Computed values

titanium dioxide(B) (at p = 6 GPa) was studied in PBE (remark: without LO-TO splitting), where its top zone-centre optical mode equals 851 cm-1. Measurements on TiO2 (C2/m) find a highest zone-centre phonon of 857 cm⁻¹ (nanostructure, Raman spectroscopy).

Within PET-OMAD-S+D3(BJ) (machine-learned potential), ordered GaTe0.25Se0.75 (No. 156) (ε_[1-100] = -1.5%, uniaxial) is found to have a cell volume per atom of 23.9 Å³/atom.

LaRu2Cd2B (lanthanum ruthenium cadmium boride) (No. 123) (+4.5% equibiaxial strain in (001)) was studied in PBE, where its density of states within about 0.2 eV of the Fermi energy equals 0.502 states/eV per atom.

Within PBE, cubic perovskite calcium zirconate (using the SrZrO3 cell parameters) is found to have a m_e* of 0.54 m₀.

Within optB86b-vdW, NbW2MoSe8 (Pmm2) is found to have a computed band-gap energy of 0.00 eV.

B1 indium antimonide was studied in PBEsol, where its density of states within about 0.2 eV of the Fermi energy equals 0.613 states/eV per atom, its arithmetic mean of the Voigt and Reuss shear moduli equals 14.27 GPa, its polycrystalline Young's modulus (Hill) equals 39.58 GPa, its C11 equals 124.2 GPa, its C12 equals 25.15 GPa and its C44 equals 4.00 GPa. Experimentally, InSb (F-43m) has a shear modulus of 23 GPa (isotropic average). Experimentally, InSb (zincblende, F-43m) has a Young's modulus of 61.9 GPa (isotropic polycrystal average).

NbW2MoSi8 (niobium tungsten molybdenum silicide) (No. 10) was studied in revPBE, where its density of states within about 0.4 eV of the Fermi energy equals 0.208 states/eV per atom.

Within PBEsol, K2Zn6O7 (P42/mnm) (-2.4% biaxial strain in the (001) plane, other dimensions held) is found to have a m_e* of 0.25 m₀.

Within GW (G₀W₀@PBE), rock-salt KBr (Fm-3m) is found to have a computed minimum direct energy gap of 7.153 eV. In experiments on KBr (Fm-3m), the band gap is 7.4 eV (rock salt, mostly low-temperature values).

Ba2BiNbO6 (barium bismuth niobium oxide) (No. 123) (at p = 6 GPa) was studied in PBE (remark: doubtful), where its density of states within about 0.2 eV of the Fermi energy equals 0.138 states/eV per atom.

Within RPBE, PbNi3SnS2 (lead nickel tin sulfide) (No. 166) ((0001)-plane biaxial strain: +2.4%, cell clamped out of plane) is found to have a density of states within about 0.2 eV of the Fermi energy of 0.478 states/eV per atom, an E(ε) − E(0) of 7.483 meV atom⁻¹ and an average in-plane stress (tensile positive) of 2.697 GPa.

Within HSE06, HfSSe (No. 156) (+3% [1-100]/[11-20] shear strain) is found to have a computed minimum direct energy gap of 2.178 eV.

Within MACE-MPA-0+D3(BJ) (machine-learned potential), Ge4S7Se (P3m1) (+2% biaxial strain in the (0001) plane) is found to have an E(ε) − E(0) of 9.076 meV atom⁻¹ and an average in-plane stress (tensile positive) of 3.473 GPa.

Within PBEsol, ScCoSi (scandium cobalt silicide) (No. 62) is found to have a density of states within about 0.4 eV of the Fermi energy of 0.528 states/eV per atom.

Within PBEsol, SrBaTi2O6 (strontium barium titanium oxide) (No. 225) is found to have a formation energy from the elements of -3.24 eV/atom.

Hf2ZrBC2 (No. 156) was studied in PET-OMAD-S (machine-learned potential), where its formation energy from the elements equals -0.79 eV/atom.

Within PET-OMAD-S (machine-learned potential), ordered Hf0.25Ti0.75O2 (No. 71) (ε_[010] = -0.75%, uniaxial) is found to have an E(ε) − E(0) of 0.746 meV atom⁻¹ and a uniaxial normal stress (compression negative) of -2.930 GPa.

SrCaSTe (R3m) (-2% uniaxial strain along [0001]) was studied in PBE, where its cell volume per atom equals 29.9 Å³/atom.

VF2 (P42/mnm) (+1% biaxial strain in the (001) plane, other dimensions held) was studied in PBE+U, where its orientationally averaged effective hole mass (harmonic average) equals 3.127 m₀, its maximum site-projected spin moment equals 2.796 Bohr magnetons, its E(ε) − E(0) equals 1.546 meV atom⁻¹ and its average in-plane stress (tensile positive) equals 1.828 GPa.

Within LDA, FeCo2NiB4 (Pm) (-1% biaxial strain in the (010) plane) is found to have a cell volume per atom of 7.3 Å³/atom.

Cd2SbBr (P3m1) (at 8 GPa) was studied in PBE+D3(BJ), where its cell volume per atom equals 24.8 Å³/atom.

Within r2SCAN, α-magnesium antimonide is found to have a computed minimum direct energy gap of 1.779 eV.

Within LDA, In2SeS (R3m) (+1.5% uniaxial strain along [0001]) (remark: without LO-TO splitting) is found to have a top zone-centre optical mode of 272 cm-1.

Within PBE, Y2ScInN4 (yttrium scandium indium nitride) (No. 12) ((100)-plane biaxial strain: +2%, cell clamped out of plane) (remark: without LO-TO splitting) is found to have a top zone-centre optical mode of 526 cm-1.

Within vdW-DF-C09, SiTe2 (P-3m1) (on the lattice of VTe2) is found to have a lowest zone-center optical phonon frequency (negative if imaginary) of 93.91 cm-1.

Within PBEsol, NaBaCeSbO6 (F-43m) (-1.5% uniaxial strain along [111]) is found to have an E(ε) − E(0) of 1.150 meV atom⁻¹ and a uniaxial normal stress (compression negative) of -1.871 GPa.

Within PBE0, zinc-blende cadmium telluride is found to have a computed minimum direct energy gap of 2.073 eV. In experiments on it, the band gap is 1.43 eV (zincblende, 298 K).

Within LDA, Ge2NBr (No. 31) is found to have a bulk modulus of 35 GPa.

the Mg-Au-Ag compound Mg2AuAg (No. 225) (-3% equibiaxial strain in (111)) was studied in EAM (force field), where its cell volume per atom equals 18.6 Å³/atom.

ordered Cd0.25Zn0.75O (No. 215) was studied in PBEsol, where its cell volume per atom equals 12.8 Å³/atom.

Within PBEsol, In2PSb (P3m1) (at 3 GPa) is found to have a density of states within about 0.2 eV of the Fermi energy of 0.046 states/eV per atom.

Within EAM (force field), the Pd-Au compound PdAu (No. 74) is found to have a relative energy vs. R-3m ordering of -5.213 meV atom⁻¹.